Within HSE06@PBE, a (001)-oriented surface of HT-clinoenstatite MgSiO3 (film 4.9 angstroms in thickness) is found to have an IP of 7.1 eV.
Sn_Zn (site 2 of 2) in MgZn4O5 [I4/mmm] (1 of 20 replaced) was studied in r2SCAN meta-GGA, where its a equals 3.035 Å, its c equals 21.56 Å, its mean distance between the dopant and its 6 nearest neighbours equals 2.314 Å and its ΔV_atom/V_atom equals 2.961 %.
Within DFT (PBE), Co2NiCu [I4/mmm] (remark: doubtful: it includes the strain energy of another functional's geometry) is found to have a ΔHf of 0.1 eV per atom.
V_Ti (q = 0) in FeB-type TiSi (32-atom simulation cell) was studied in DFT (PBEsol), where its average outward displacement of the defect's nearest neighbors equals -0.095 Å and its largest host-atom relaxation distance equals 0.135 Å.
Within optB88-vdW, v_S (q = 0) (next to 3 Mo) in NbMoS2Se2 [P3m1] (24-atom simulation cell) is found to have an average DOS within approximately ±0.4 eV of the Fermi level of 0.467 states/eV per atom.
A film with its surfaces parallel to the (100) planes of WMoSi4 (~9 Å thick ({110} of the parent tetragonal lattice), outermost Mo replaced by Ta) was studied in DFT (PBEsol), where its average DOS within approximately ±0.2 eV of the Fermi level equals 0.530 states/eV per atom.
A (001)-oriented surface of Li2MnCoAs2 [P-4m2] (film 6.2 angstroms in thickness) was studied in DFT (PBE) (remark: doubtful), where its work function Φ equals 2.9 eV.
Within DFT (PBEsol), HfZr3Nb2C3N3 [Pm] is found to have a ΔHf of -1.4 eV per atom.
Within DFT (PBE), a (11-20)-oriented surface of Cd2AsBr [P3m1] (film 4.2 angstroms in thickness) (remark: doubtful: it includes the strain energy of another functional's geometry) is found to have a surface energy per unit area of 0.2 J/m2.
P_O (next to 1 Hf and 2 Ti) in Hf3Ti3N4O6 [Amm2] (1 of 18 replaced) was studied in DFT-LDA, where its total magnetization of the cell equals 1 μB and its max. atomic spin moment ms equals 0.229 μB.
Within DFT (PBEsol), Tl2Ga2TeSe3 [Fmm2] is found to have a mean atomic volume of 26 A^3/atom.
Within MACE-MPA-0 (machine-learned potential), TiCl4 [C2/c] (remark: doubtful: it includes the strain energy of another functional's geometry) is found to have a ΔHf of -1.7 eV per atom.
Within MACE-MPA-0+D3(BJ) (machine-learned potential), HfPtSSe3 [Pm] is found to have a lowest zone-centre optic mode frequency (negative when imaginary) of 61.62 cm^-1.
Within DFT (PBEsol), NbCo2SbS2 [Pmn21] is found to have an a of 3.625 Å, a lattice parameter b of 9.299 Å, a c of 5.658 Å, a ρ of 6.907 g/cm³, a mean nearest-neighbor separation of 2.309 Å and a shortest interatomic distance of 2.264 Å.
In the lab, Ni3Fe (Pm-3m) shows a = 3.545 Å (diffraction). Within DFT (PBEsol), L12 Ni3Fe [Pm-3m] is found to have an a of 3.490 Å, a ρ of 9.061 g/cm³, a mean nearest-neighbor separation of 2.468 Å and a shortest interatomic distance of 2.468 Å.
TiIrO4 [Cmmm] was studied in MACE-MPA-0 (machine-learned potential), where its lowest zone-centre optic mode frequency (negative when imaginary) equals -174.4 cm^-1.
Experiment gives bulk CdSe (sphalerite, F-43m) a band gap of 1.7 eV (300 K, direct). A (110)-oriented surface of zinc blende CdSe [F-43m] (film 10.8 angstroms in thickness) was studied in DFT (PBEsol), where its theoretical E_gap equals 1.2 eV.
F_S in tungstenite (WS2) [P63/mmc] (+2.4% biaxial strain in the (0001) plane, 1/16 doping) was studied in PBE+D3(BJ) (remark: doubtful), where its total magnetization of the cell equals 0.124 μB and its max. atomic spin moment ms equals 0.022 μB.
Within DFT (PBE), a film with its surfaces parallel to the (001) planes of TiSi2 (≈7-Å-thick layer) is found to have an a of 3.547 Å, a lattice parameter b of 13.56 Å, a mean nearest-neighbor separation of 2.466 Å and a thickness d from the bottommost to the topmost atom of 5.576 Å.
Within DFT (PBE), a (100)-oriented surface of IrSbS [Pmn21] (film 3.8 angstroms in thickness) is found to have an IP of 4.7 eV.
NaLi5CdCl8 [Immm] was studied in DFT (PBE), where its mean nearest-neighbour (NN) distance of lithium for a coordination number of 6 equals 2.638 Å.
Within revPBE, a film with its surfaces parallel to the (110) planes of Rh (approximately 13 Å thick, with Ni on the outermost Rh sites) is found to have a magnetic moment of 0.1 μB per atom.
Within r2SCAN meta-GGA, a two-dimensional crystal of SnSb2Te4 [R-3m] (1 layer thick) is found to have an electron affinity of 4.2 eV.
The (001) surface of Ti2VN3 [I4/mmm] (18.8 Å film) was studied in r2SCAN meta-GGA, where its theoretical E_gap equals 0.0 eV.
Within DFT-LDA, a (110)-oriented surface of LiH [Fm-3m] (film 14.1 angstroms in thickness) is found to have a theoretical minimum direct band gap of 2.663 eV.
Within DFT (PBE), CuAu-ordered AlGaAs2 [P-4m2] is found to have a mean atomic volume of 24 A^3/atom.
Within PET-MAD-S 1.6+D3(BJ) (machine-learned potential), a two-dimensional crystal of rhombohedral BiI3 (3 ML) is found to have a cleavage energy Ecl of 0.2 J/m2.
Within DFT (PBEsol), a film with its surfaces parallel to the (100) planes of ZrTiSi2 (roughly 7 angstroms thick, using the ordered phase's crystallographic axes) is found to have a work function Φ of 3.8 eV.
GaAsP2Se6 [R3] was studied in HSE06@PBE, where its theoretical minimum direct band gap equals 1.359 eV.
Al_Zn in K4ZnAsP [R3m] (1 of 4 replaced) was studied in DFT (PBEsol), where its a equals 5.660 Å, its c equals 26.33 Å, its mean distance between the dopant and its 2 nearest neighbours equals 2.263 Å and its ΔV_atom/V_atom equals 1.902 %.
Within DFT (PBEsol), the (010) surface of ScCu3In2O6 [C2/m] (14.8 Å film) is found to have a surface energy per unit area of 1.0 J/m2.
Within PET-MAD-S 1.6 (machine-learned potential), a (001)-oriented surface of YInN2 [I41/amd] (film 11.6 angstroms in thickness) is found to have a surface energy per unit area of 1.1 J/m2.